## Br in I4/m
HSE06+D3 results
volume per atom: 40.7 A^3/atom
expt.: Br (Cmce): volume = 32.25 Å³/atom (80 K, diffraction)

## RhNiAgIn3 in Amm2, +1% biaxial strain in the (001) plane
BEEF-vdW results
electronic density of states near the Fermi level (within about 0.2 eV): 0.482 states/eV per atom
average of the two in-plane principal stresses (tension taken as positive): 1.383 GPa

## Ta2Nb2MoP5 in P-6m2, P-6m2 order with 7% unlike pairs
GGA-PBEsol results
volume per atom: 15.3 A^3/atom

## Al<sub>3</sub>Ru<sub>4</sub>Nb in Cmmm
GGA-PBEsol results
volume per atom: 13.8 A^3/atom